## cubic Fe in Fm-3m, no. 225
PBEsol results
remark: doubtful
volume: 10 Å³/atom
measured: volume = 11.58 Å³/atom (diffraction)

## trigonal Co2Ni2Cu4Al7 in P3m1, no. 156
LDA results
remark: doubtful: it includes the strain energy of another functional's geometry
energy of formation: -0.1 eV/atom

## ordered SnCdS1.5Te0.5, 2D sheet, keeping the Sn2Ge2S3Te lattice
LDA results
density of states within about 0.2 eV of the Fermi level: 0.142 states/eV per atom

## trigonal ordered Si0.5Ge0.5 in P3m1, no. 156, +2.25% shear, axes [1-100] and [0001]
HSE06@PBE results
remark: doubtful: the k-points may have missed a band edge, or a crossing of bands
calculated band gap: 0.8 eV
measured: Si0.5Ge0.5 (alloy, amorphous): optical gap = 1.43 eV (film, hydrogenated a-Si,Ge:H, about 50 at.% Ge, magnetron sputtered, Tauc plot)

## CuAu-ordered CuInTe2 in P-4m2
PBE results
volume: 31 Å³/atom
measured: CuInTe2 (I-42d): volume = 29.33 Å³/atom (diffraction)

## rhombohedral ZnSnO3 in R32, no. 155, at p = 5 GPa
PBEsol results
mean electron mass: 0.19 m_e

## rock-salt TiN in Fm-3m, +2.4% biaxial strain in the (001) plane
PBE results
volume: 10 Å³/atom
measured: unstrained TiN (Fm-3m): volume = 9.49 Å³/atom (diffraction)

## trigonal BaInAs in P3m1, no. 156
PBE results
energy of formation: -0.8 eV/atom

## tetragonal BiGaO3 in I4/mcm, no. 140
MACE-MPA-0 (machine-learned potential) results
remark: without LO-TO splitting
top optical phonon: 654 cm-1

## cubic Rb2PdF6 in Fm-3m, no. 225
SevenNet-0+D3(BJ) (machine-learned potential) results
lowest optical phonon at the zone centre (negative if imaginary): 64.29 cm⁻¹

## beta-NaS in P63/mmc, +3% biaxial strain in the (11-20) plane
PBEsol results
energy relative to the unstrained cell: 4.697 meV/atom
mean in-plane stress, positive in tension: 1.375 GPa

## hexagonal delafossite ScCuO2, at p = 3 GPa
PBE+SOC results
calculated smallest direct gap: 2.372 eV
measured: ScCuO2 (3-layer polytype, R-3m) at ambient pressure: optical gap = 3.88 eV (powder, UV-vis absorption spectra)

## BiAlO3 in R3m, +2.4% biaxial strain in the (0001) plane, other dimensions held
HSE06@PBE results
calculated smallest direct gap: 4.215 eV

## monoclinic PdNiGe2 in P21/m, no. 11, keeping the PdNiSi2 lattice
PBEsol results
mean distance to the nearest neighbour: 2.332 Å
mean distance from the Ge site to its first shell of neighbours: 2.453 Å

## orthorhombic ordered SrHf0.5Ti0.5O3 in Amm2, no. 38, ε_biax = +1.5% in the (001) plane
r2SCAN results
remark: doubtful
mean electron mass: 2.93 m_e

## LiCrS2 in C2/m
PBEsol results
hole mass (harmonic mean over directions): 1.535 m_e
largest spin moment on one atom: 2.654 μB
measured: LiCrS2 (phase not stated): ordered moment = 2.26 μB (for Cr, 4.2 K)

## 4H-Ge in P63/mmc, no. 194, ε_biax = +2% in the (0001) plane
r2SCAN results
remark: without LO-TO splitting
top optical phonon: 285 cm-1
measured: Ge (Fd-3m): highest zone-centre phonon = 300 cm⁻¹ (at room temperature, by Raman spectroscopy, on intrinsic Ge)

## rhombohedral Hf2Nb3N5 in R-3m, no. 166, at p = 10 GPa
PET-MAD-S 1.6 (machine-learned potential) results
volume: 11 Å³/atom

## tetragonal NaBiZr2O6 in P4mm, no. 99, keeping the NaBiTi2O6 lattice
HSE06 results
calculated smallest direct gap: 4.350 eV

## orthorhombic Pb2SnTiO6 in Pmm2, no. 25
PBE results
density: 7.553 g/cm³
mean distance to the nearest neighbour: 2.042 Å
lattice constant a: 3.875 Å
lattice constant b: 7.748 Å
lattice constant c: 4.958 Å
mean distance from the Sn site to its 5 nearest neighbours: 2.048 Å

## hexagonal GaBN2 in P-62m, no. 189, at p = 2 GPa
rev-vdW-DF2 results
volume: 11 Å³/atom

## trigonal Ti2NbN3 in P-3m1, no. 164, ε_biax = +1.6% in the (0001) plane
PET-OMat-S (machine-learned potential) results
volume: 10 Å³/atom

## rhombohedral PbZnSeTe in R3m, no. 160
PET-OMat-S (machine-learned potential) results
volume: 29 Å³/atom

## tetragonal AlBN2 in P-4m2, no. 115, (100) biaxial strain, ε_∥ = +2%, ε_⊥ = 0
PBE results
calculated smallest direct gap: 2.969 eV